{"compound": "rhombohedral Sc2Ni2SnTe", "space_group": "R3m, #160", "system": "under 9 GPa pressure", "method": "GW (G₀W₀@PBE)", "calculated E_gap [eV]": 0.54}
{"compound": "TaNbSi", "space_group": "P3m1", "method": "DFT (LDA)", "volume [Å³/atom]": 16.8}
{"compound": "orthorhombic PbF2", "system": "(001)-plane biaxial strain: +3.6%, cell clamped out of plane", "measured": "unstrained PbF2 (Fm-3m): highest zone-centre phonon 257 cm⁻¹ (300 K, Raman scattering)", "method": "DFT-PBEsol", "remark": "without LO-TO splitting", "highest-frequency Γ mode without LO–TO splitting [cm^-1]": 337}
{"compound": "tetragonal WS3", "space_group": "P4/ncc, #130", "method": "DFT-PBEsol", "electron band mass [m0]": 0.39}